First-principles data

With r2SCAN meta-GGA, we obtain for alpha-V₂O₅ (space group No. 59) ((100)-plane biaxial strain: -1.5%) a volume of 12 Å³ per atom. As measured, unstrained V2O5 (Pmmn) has a volume of 12.65 Å³/atom (diffraction).

Calculations on tetragonal ordered GaP₀.₄As₀.₂Sb₀.₄ (space group No. 119) with r2SCAN+SOC yield an energy of formation of -0.3 eV per atom.

With optB88-vdW, we obtain for orthorhombic La₃YAs₄ (space group No. 65) a density of states within about 0.2 eV of the Fermi level of 0.086 states/eV per atom.

With GGA-PBEsol, we obtain for orthorhombic Li₂MgBrCl₃ (space group No. 38) (remark: doubtful) a hole mass (harmonic mean over directions) of 0.876 m_e.

Calculations on tetragonal Ba₂CrO₄ (space group No. 139) (constrained to the Ba₂MoO₄ lattice) with SevenNet-l3i5 (machine-learned potential) (remark: without LO-TO splitting) yield a top optical phonon of 446 cm⁻¹.

With GGA-PBEsol, we obtain for monoclinic CaPbCdO₂Br₂ (space group No. 8) a mean electron mass of 0.65 electron masses.

With rVV10, we obtain for ZrGaAl2 (space group I4/mmm) (at 5 GPa) a lowest optical phonon at the zone centre (negative if imaginary) of 80.76 cm⁻¹.

Calculations on hexagonal YTlSSe (space group No. 187) with HSE06 hybrid DFT yield an elastic Debye temperature of 218.3 K.